SevenNet-l3i5 (machine-learned potential) run on Sc2Ba2CAs2 [P-6m2] finished: stiffness matrix element C44 = 18.43 GPa, Voigt-Reuss-Hill Poisson ratio ν_VRH = 0.352, polycrystalline longitudinal elastic wave velocity v_l = 4.104 km/s, shear sound speed (polycrystalline) = 1.963 km/s, elastic Debye temperature θ_D = 219.4 K
PBEsol run on GaIn2Cu3Se6 [P-4m2], -1% biaxial strain in the (001) plane finished: volume per atom = 23.1 Å³ per atom
PBEsol run on AgNaB2S4 [I422] finished: crystal density = 3.729 g cm⁻³, mean NN distance = 2.116 angstrom, unit-cell parameter a = 6.873 angstrom, cell parameter along the c axis = 5.293 angstrom, mean distance between the sulfur site and the 2 closest atoms = 1.940 angstrom
optB88-vdW run on Sr2AlNbO6 (strontium aluminum niobate) [P4/mmm], +1.6% biaxial strain in the (001) plane finished: volume per atom = 12.5 Å³ per atom
r2SCAN run on La8CoNi3O17 [C2] finished: calculated gap between occupied and unoccupied bands at the sampled k-points (may overestimate the band gap, reported as 0 below 0.1 eV) = 0.45 eV
PBEsol run on hcp lanthanum, +0.8% biaxial strain in the (0001) plane finished: volume per atom = 35.2 Å³ per atom; vs measured: unstrained La (Fm-3m): volume = 37.03 Å³/atom (diffraction)
PW91 run on PtS2, sheet finished: electron affinity χ = 4.59 eV
PBEsol run on Sr2HfZrO6 [Pmm2] (remark: doubtful) finished: m_h* (harmonic average over directions) = 1.371 m_0
PBEsol run on antiperovskite NiFe3N finished: near-Fermi-level density of states (DOS, window half-width ≈ 0.2 eV) = 1.072 states/eV per atom, spin polarisation in the vicinity of the Fermi level = -45.76 %, largest local spin magnetic moment μ_spin = 2.095 Bohr magnetons
PBE run on anatase-type tin dioxide [I41/amd], at 9 GPa finished: average electron effective mass = 0.25 m_0; vs measured: SnO2 (P42/mnm) at ambient pressure: electron mass = 0.3 m_e (density-of-states)
revPBE run on Pd2Ge [P63/mmc] finished: volume per atom = 15.6 Å³ per atom
PBE run on Ag2Cl3 [R-3c], on the lattice of Ag2Br3 finished: near-Fermi-level density of states (DOS, window half-width ≈ 0.2 eV) = 1.252 states/eV per atom
PET-MAD-S 1.6 (machine-learned potential) run on Cs2PtH3F3 [Fmm2] finished: formation energy from the elements = -1.47 eV atom⁻¹
HSE06@PBE run on half-Heusler lithium zinc phosphide finished: calculated bandgap = 2.00 eV; vs measured: band gap = 2.04 eV (half-Heusler)
r2SCAN+D3(BJ)-ATM run on Sn2CdO3 [C2/m] finished: average electron effective mass = 0.46 m_0
PBE+U run on MnTe2O6 [P21/c] finished: net magnetic moment μ = 0.33 μB/atom